First-principles data

compound  space group  case  functional  remark  result  experiment
B2OsY  Pnma  -  DFT (r2SCAN)  -  elastic shear modulus 136 GPa; Young's modulus E 338 GPa  -
ErWC2  Pnma  -  DFT (r2SCAN)  -  formation enthalpy -0.44 eV atom⁻¹  -
AgCuSiTe4Zn  I-4  -  r²SCAN+rVV10  -  average volume per atom 27.7 Å³ per atom  -
Nb3Se4  P6_3/m  -  DFT (r2SCAN)  -  RMS Fermi velocity vF,rms 2.16 10⁵ m/s; a-axis plasma energy ħω_p 0.54 eV; plasma frequency along the b axis 0.54 eV; ωp (E ∥ c) 2.80 eV  -
BaN6  P2_1/m  -  hybrid DFT (HSE06)  -  total magnetic moment per atom 0.00 μB/atom  -
MoN2Zn  P6_3/mmc  -  DFT (r2SCAN)  -  mass density 8.05 g/cm^3; ΔE vs. competing phases 22 meV per atom; crystal binding energy relative to isolated atoms 4.59 eV atom⁻¹  -
Ga2MgS2Se2  R-3m  -  HSE06+D3  -  total magnetic moment per atom 0.00 μB/atom  -
Al2CMo3  P4_132  -  DFT (r2SCAN)  -  average volume per atom 13.4 Å³ per atom  -
K3O8Ta  I-42m  -  DFT (r2SCAN)  -  formation enthalpy -1.57 eV atom⁻¹  -
defect chalcopyrite CdIn2Te4  -  -  r²SCAN, of the electrons alone, at long wavelengths  -  birefringence 0.014; refractive index n 2.865  -
MgFeO4  Cmcm  -  hybrid DFT (HSE06)  -  calculated E_gap 2.65 eV  -
AsNiO3  P-31m  temperature: 300  Boltzmann equation in r²SCAN+U  without scattering by spins  isotropically averaged lattice contribution to the thermal conductivity at 300 K (DFT+U, r2SCAN functional) 19.1 W/(m K); r2SCAN+U BTE phonon thermal conductivity κph in the direction of poorest heat conduction at 300 K 14.76 W/(m K); κ_lat anisotropy ratio (max/min) at 300 K from BTE calculations using r2SCAN with a Hubbard U correction 1.44  -
CdInPSe  R3m  -  Boltzmann equation in r²SCAN  -  relative coherence contribution to the lattice thermal conductivity at 300 K (BTE, r2SCAN) 0.48 %; max/min LTC anisotropy at 300 K (DFT-r2SCAN + BTE) 1.13; 300 K lattice thermal conductivity (LTC) in the lowest-κ direction from r2SCAN Boltzmann transport calculations 9.82 W/(m K); r2SCAN BTE mode-averaged phonon linewidth normalized by frequency at 300 K 1.43 %; BTE-calculated mean phonon thermal conductivity κph at 300 K using the r²SCAN functional 10.66 W/(m K)  -
MgMnF6  R-3  -  hybrid DFT (HSE06)  -  calculated minimum direct energy gap 5.26 eV  -
AgMg2AlTe4  I-4  temperature: 300, grain: 20  DFT (r2SCAN)  -  maximum directional lattice thermal conductivity at 300 K from the Boltzmann transport equation with r2SCAN 3.10 W/(m K); isotopically pure average lattice thermal conductivity at 300 K (r2SCAN, BTE) 2.98 W/(m K); 4ph scattering rate Γ_4ph normalised by the total rate for heat-carrying modes at 300 K (BTE with r2SCAN force constants) 23.4 %; mean free path above which phonons carry half of the heat at 300 K (Boltzmann transport, r²SCAN) 110.4 nm; r2SCAN phonon thermal conductivity in the a direction at 300 K from Boltzmann transport theory 3.10 W/(m K); r2SCAN lattice thermal conductivity κL in the b direction at 300 K from the phonon Boltzmann equation 3.10 W/(m K)  -
Al9La3Pd2  Immm  -  DFT (r2SCAN)  -  formation enthalpy -0.63 eV atom⁻¹  -
Al2CaN6Si2Sr  P1  -  hybrid DFT (HSE06)  -  calculated minimum direct energy gap 4.63 eV  -
CuSb3Ti2  P-4m2  -  r²SCAN+rVV10  -  ratio of the two largest principal plasma energies (smaller/larger) 1; solar absorptance αs (flat surface) 47 %; T_vis (daylight, 10 nm thick film) 23 %; Q_LSP (−ε′/ε″) at 1064 nm 0.00; optical reflectance for 1064 nm light 55 %; polarization contrast in reflectance at 1064 nm 5 points  -
zircon-type O4SiZr  -  temperature: 300  DFT (r2SCAN)  -  maximum directional lattice thermal conductivity at 300 K from the Boltzmann transport equation with r2SCAN 24.16 W/(m K); isotopically pure average lattice thermal conductivity at 300 K (r2SCAN, BTE) 21.93 W/(m K); 4ph scattering rate Γ_4ph normalised by the total rate for heat-carrying modes at 300 K (BTE with r2SCAN force constants) 3.7 %; mean free path above which phonons carry half of the heat at 300 K (Boltzmann transport, r²SCAN) 54.3 nm; r2SCAN phonon thermal conductivity in the a direction at 300 K from Boltzmann transport theory 20.19 W/(m K); r2SCAN lattice thermal conductivity κL in the b direction at 300 K from the phonon Boltzmann equation 20.19 W/(m K)  thermal conductivity 0.0401 W/(cm K) (zircon, single crystal, in the basal plane, 318.7 K, natural crystal with some impurity)
Co4Fe2GaSi (113) surface  P4/mmm  -  DFT (r2SCAN)  -  surface energy σ 2.56 J m-2  -
AsCdP  Pna2_1  -  hybrid DFT (HSE06)  -  calculated minimum direct energy gap 2.20 eV  -
In2GeS  I-42d  -  hybrid DFT (HSE06)  -  calculated E_gap 0.62 eV  -
CuTe4V2  Pm  -  DFT (r2SCAN)  -  maximum magnetic moment on an individual atom 1.94 μ_B; magnetization 0.24 T; Fermi-level spin polarization magnitude 41 %; energy gain of the FM state over the most stable alternative spin configuration 9 meV per magnetic atom  -
GdScSi  I4/mmm  -  DFT (r2SCAN)  -  formation enthalpy -0.73 eV atom⁻¹  -
HfCoGa5  P4/mmm  -  DFT (r2SCAN)  -  total magnetic moment per atom 0.00 μB/atom  -
BaMg2O3  P-3m1  -  DFT (r2SCAN)  -  incompressibility 116 GPa  -
V3GeC  Cmcm  -  DFT (r2SCAN)  -  incompressibility 212 GPa  -
chalcopyrite CuGaS2  I-42d  -  r²SCAN+rVV10, at 300 K with vibrations  -  phonon-corrected volume V at 300 K from the r2SCAN meta-GGA 18.56 Å³ per atom  volume 18.75 Å³/atom (diffraction)
AlGa4Ir (110) surface  I4/mcm  -  DFT (r2SCAN)  -  surface energy σ 0.97 J m-2  -
Al7Cr  Cmmm  -  DFT (r2SCAN)  -  mass density 3.23 g/cm^3; ΔE vs. competing phases 39 meV per atom; crystal binding energy relative to isolated atoms 3.64 eV atom⁻¹; DOS at the Fermi level 0.37 per eV per atom  Al7Cr (orthorhombic): density 3.027 g/cm³ (X-ray)
Nb5N6  P63/mcm  (11-20) surface  DFT (r2SCAN)  -  workfunction 3.68 eV  -
HgGe2Sb2  R-3m  -  r²SCAN+rVV10  -  total magnetic moment per atom 0.00 μB/atom  -